K4MgW3O12 (P-1): calculated and measured properties

Volume: experiment: 17.53 Å³/atom (293 K, diffraction) | calculated: r²SCAN 17.6 Å³/atom